At the HSE06+D3(BJ) level, monoclinic C8H7AsO2 (P2_1) shows a computed min. direct gap of 3.617 eV. According to GGA-PBEsol, cubic LiHfRhGe (F-43m) has a computed min. direct gap of 1.985 eV. At the GFN1-xTB (tight binding) level, tetragonal ordered Si0.3Ge0.7 (I-4m2) shows a computed min. direct gap of 0.229 eV. At the GW (G0W0@r2SCAN) level, Sc3InO6 (R3) shows a computed min. direct gap of 5.780 eV and a median optical transition energy of 9.634 eV. At the LAK level, tetragonal Al7N2P5 (I-4m2) (at the lattice parameters of Ga7N2P5) shows a computed min. direct gap of 1.668 eV. According to DSH, Bi2ScS4Cl (C2/m) has a computed min. direct gap of 2.999 eV. Measurements on In0.5Ga0.5N (alloy, wurtzite, P63mc) find a band gap of 1.75 eV (film, 295 K, optical absorption). According to HISS, trigonal ordered In0.5Ga0.5N (P-3m1) (at the lattice parameters of InAlN2) has a computed min. direct gap of 2.794 eV and a harmonic average of the effective mass of holes over crystal directions of 0.572 m0. According to DSH, tetragonal Na2CuPS4 (I-42m) has a computed min. direct gap of 3.091 eV and a median optical transition energy of 7.596 eV.